Computed values

1. BeBr2 (beryllium dibromide) (Ibam, No. 72): PBE+D3(BJ) volume 26.3 Å³/atom; vs observed: volume = 26.77 Å³/atom (diffraction)
2. FeSi-type cobalt monosilicide: MS2 volume 10.5 Å³/atom
3. diamond-cubic germanium (Fd-3m, No. 227), under 8 GPa pressure: GFN1-xTB (tight binding) volume 22.3 Å³/atom; vs observed: Ge (Fd-3m) at ambient pressure: volume = 22.63 Å³/atom (diffraction)
4. GaIn4P2Sb3 (R3m, No. 160), uniaxial [0001] strain of +0.8%: PET-OMat-S (machine-learned potential) volume 31.1 Å³/atom
5. ordered Ge0.75Si0.25O2 (C2/m, No. 12), uniaxial [001] strain of -1%: DFT-PBE volume 9.3 Å³/atom
6. Co10LaNd (Pmmm, No. 47): DFT-PBE volume 14.4 Å³/atom
7. AlAsO4 (aluminum orthoarsenate) (I-4, No. 82), biaxially strained by +0.8% in the (001) plane: MACE-MPA-0+D3(BJ) (machine-learned potential) volume 16.8 Å³/atom; vs observed: unstrained AlAsO4 (P3121): volume = 13.63 Å³/atom (293 K, diffraction)
8. SnIn3Ag3Sb (Pm, No. 6): DFT-r2SCAN volume 23.9 Å³/atom
9. L10 GaMn, under 9 GPa pressure: DFT-PBE volume 12.7 Å³/atom
10. NbVO4 (P2_1, No. 4), ferromagnetic (001) planes stacked antiferromagnetically: AM05 (remark: doubtful) volume 10.8 Å³/atom
11. LaScO3 (lanthanum scandium oxide) (P3m1, No. 156): DFT-PBEsol volume 13.6 Å³/atom; vs observed: LaScO3 (Pnma): volume = 13.31 Å³/atom (diffraction)
12. Sn5Cd3O8 (Cm), +1.2% biaxial strain in the (001) plane: rVV10 volume 18.4 Å³/atom
13. Zn2SSe (P-4m2), -1% uniaxial strain along [100]: SevenNet-l3i5 (machine-learned potential) volume 21.8 Å³/atom
14. AlGaCu2Se4 (I-4, No. 82), uniaxial [001] strain of -1.5%: DFT-PBE volume 22.4 Å³/atom
15. Ta5P6 (P6_3/mcm, No. 193): SevenNet-0 (machine-learned potential) volume 16.8 Å³/atom
16. tetragonal germanium(IV) oxide, biaxially strained by +1.5% in the (001) plane: rigid-ion Morse (force field) volume 9.6 Å³/atom; vs observed: unstrained GeO2 (P42/mnm): volume = 9.23 Å³/atom (diffraction)
17. Ca2RuO4 (dicalcium ruthenate) (Cmce, No. 64), biaxially strained by +2% in the (001) plane: PET-OMat-S (machine-learned potential) volume 12.9 Å³/atom; vs observed: unstrained Ca2RuO4 (Pbca): volume = 12.69 Å³/atom (diffraction)
18. ZrMoTi2O8 (C222): DFT-PBE volume 12.8 Å³/atom
19. K3GaF6 (Fm-3m): DFT-PBEsol volume 16.7 Å³/atom; vs observed: volume = 16.26 Å³/atom (diffraction)
20. La2NP (R-3m, No. 166), biaxially strained by -3% in the (0001) plane: DFT-PBE volume 22.0 Å³/atom
21. LaTiNSe2 (I212121): DFT-PBE volume 20.4 Å³/atom
22. zinc-blende niobium(III) nitride (F-43m, No. 216): revPBE volume 13.7 Å³/atom; vs observed: NbN (Fm-3m): volume = 10.57 Å³/atom (diffraction)
23. ordered Sn0.25Ge0.75O2 (P2, No. 3): DFT-r2SCAN volume 9.9 Å³/atom
24. WTa (Cmmm, No. 65): EAM (force field) volume 16.8 Å³/atom
25. ordered Sn0.5Ge0.5O2 (Cmmm, No. 65): DFT-PBEsol volume 10.8 Å³/atom
26. ordered Sc0.8In0.2N (Immm, No. 71), uniaxial [001] strain of +1.2%: DFT (LDA) volume 11.3 Å³/atom
27. face-centered cubic gold: DFT-PBEsol volume 17.0 Å³/atom; vs observed: volume = 16.96 Å³/atom (diffraction)
28. Ni3PtSi4 (Pm, No. 6), uniaxial [010] strain of -3%: CHGNet 0.3.0 (machine-learned potential) volume 12.9 Å³/atom
29. LuSe (lutetium monoselenide) (P6_3mc, No. 186): DFT (LDA) volume 27.2 Å³/atom; vs observed: LuSe (Fm-3m): volume = 21.67 Å³/atom (diffraction)
30. Ti12BCSi4 (P-62m, No. 189), biaxially strained by -0.8% in the (0001) plane: SevenNet-l3i5 (machine-learned potential) volume 14.4 Å³/atom
31. LiAu3 (Pm-3m): PET-OMat-S (machine-learned potential) volume 16.7 Å³/atom; vs observed: volume = 15.68 Å³/atom (diffraction)
32. VMoN2 (P63/mmc): DFT (LDA) volume 9.0 Å³/atom